{"compound": "Cu3InSnSe2", "space_group": "R-3m, no. 166", "method": "PET-OMat-S (machine-learned potential)", "average volume per atom [Å³ per atom]": 19.6}
{"compound": "half-Heusler lithium zinc arsenide", "space_group": "F-43m, no. 216", "system": "under 3 GPa", "method": "PBEsol+D3(BJ)", "average volume per atom [Å³ per atom]": 15.7}
{"compound": "BaMg6Al2", "space_group": "P4/mmm", "method": "PET-OMat-S (machine-learned potential)", "average volume per atom [Å³ per atom]": 25.2}
{"compound": "CaRhSi", "space_group": "P4/nmm, no. 129", "method": "r²SCAN", "average volume per atom [Å³ per atom]": 19.5}
{"compound": "LaFeGe", "space_group": "I4_1md, no. 109", "method": "r²SCAN+rVV10", "remark": "not the ground state", "average volume per atom [Å³ per atom]": 22.5}
{"compound": "PtNi3Ge2Si2", "space_group": "Amm2", "method": "SevenNet-0 (machine-learned potential)", "average volume per atom [Å³ per atom]": 13.3}
{"compound": "CsRbHBr", "space_group": "R3m", "method": "r²SCAN+D3(BJ)-ATM", "average volume per atom [Å³ per atom]": 36.6}
{"compound": "K2CaSnS4", "space_group": "P2/m, no. 10", "method": "HSE", "average volume per atom [Å³ per atom]": 25.2}
{"compound": "WMo2O8", "space_group": "P-3m1", "system": "+3% biaxial strain in the (0001) plane", "method": "vdW-DF-cx", "remark": "doubtful: it relaxed to a cell whose proportions differ from the given one's by over 8%", "average volume per atom [Å³ per atom]": 12.9}
{"compound": "Y6Si3TeS2", "space_group": "C2/m, no. 12", "method": "GGA-PBEsol", "average volume per atom [Å³ per atom]": 23.4}
{"compound": "ordered Mg0.25Cd0.75F2", "space_group": "Immm, no. 71", "method": "GGA-PBEsol", "average volume per atom [Å³ per atom]": 14.1}
{"compound": "Mg2SeTe", "space_group": "P4/mmm", "method": "r²SCAN", "average volume per atom [Å³ per atom]": 23.5}
{"compound": "PtN2", "space_group": "Pa-3", "system": "+0.8% biaxial strain in the (001) plane", "method": "r²SCAN", "average volume per atom [Å³ per atom]": 9.5}
{"compound": "NbIrCo2", "space_group": "P4/mmm, no. 123", "method": "N12", "average volume per atom [Å³ per atom]": 12.7}
{"compound": "Ba2Ga3Si", "space_group": "P-6m2", "method": "optPBE-vdW", "average volume per atom [Å³ per atom]": 28.4}
{"compound": "ZrWSi", "space_group": "Ima2, no. 46", "method": "r²SCAN", "average volume per atom [Å³ per atom]": 16.6}
{"compound": "Mn8C3N", "space_group": "C2/m, no. 12", "method": "r²SCAN+rVV10", "average volume per atom [Å³ per atom]": 10.3}
{"compound": "Sc3AlO", "space_group": "Cmmm, no. 65", "method": "GGA-PBEsol", "average volume per atom [Å³ per atom]": 16.6}
{"compound": "CuSnAsTe", "space_group": "R3m, no. 160", "method": "DFT-LDA", "average volume per atom [Å³ per atom]": 26.1}
{"compound": "Ga5AlN4As2", "space_group": "P3m1", "method": "PET-OMat-S (machine-learned potential)", "average volume per atom [Å³ per atom]": 14.9}
{"compound": "strontium orthoplumbate", "space_group": "P2_1/m, no. 11", "method": "GGA-PBEsol", "average volume per atom [Å³ per atom]": 18.5, "lab value": "Sr2PbO4 (Pbam): volume = 15.47 Å³/atom (diffraction)"}
{"compound": "Nb2B", "space_group": "R3m, no. 160", "method": "r²SCAN", "average volume per atom [Å³ per atom]": 14.2}
{"compound": "Ag2PS4", "space_group": "I-42m, no. 121", "method": "GGA-PBEsol", "average volume per atom [Å³ per atom]": 22.9}
{"compound": "Fe8B3C", "space_group": "P422", "method": "OFR2", "average volume per atom [Å³ per atom]": 8.8}